First-principles data

Ga2Al3N5 (space group R3m) by LAK => calculated band gap 3.81 eV; vs experiment: Ga2Al3N5 (alloy, P63mc): band gap 5.0 eV (film, 10 K, band-edge photoluminescence peak)